DFT results

MnPt5Ni6 (P4/mmm), -2% biaxial strain in the (001) plane; r2SCAN; volume: 12.8 Å³ per atom
MgSnO2 (Pm); PBE; volume: 16.1 Å³ per atom
Fe$_2$Pt$_3$ intermetallic (I4/mmm, no. 139); MACE-MPA-0 (machine-learned potential); volume: 14.4 Å³ per atom
AgCuPdAl intermetallic (F$\bar{4}$3m, no. 216); PET-MAD-S 1.6 (machine-learned potential); volume: 14.3 Å³ per atom
BrO$_3$Rb (R3m, no. 160); PET-OMAD-S (machine-learned potential); volume: 17.8 Å³ per atom
potassium chromium oxide K$_2$CrO$_3$ (Cmce, no. 64); PBE+U; volume: 18.0 Å³ per atom
AsGa$_3$Sb$_2$ (P3m1, no. 156); PBE+D3; volume: 27.7 Å³ per atom
L11 CuPt (R$\bar{3}$m, no. 166); PBEsol; volume: 13.5 Å³ per atom
disilicon dinitride oxide (Cmc2$_1$, no. 36); PBE+D3(BJ); volume: 11.8 Å³ per atom [measured: volume = 11.81 Å³/atom (diffraction)]
AlAsGa$_3$P$_3$ (R3m, no. 160), (0001)-plane biaxial strain: +2%; GFN1-xTB (tight binding); volume: 23.0 Å³ per atom
titanium chromium carbide TiCrC (R3m, no. 160); PBE; volume: 11.4 Å³ per atom
tantalum niobium nitride TaNb$_4$N$_5$ (P$\bar{6}$m2, no. 187), (11$\bar{2}$0)-plane biaxial strain: -1.2%; PBEsol; volume: 10.5 Å³ per atom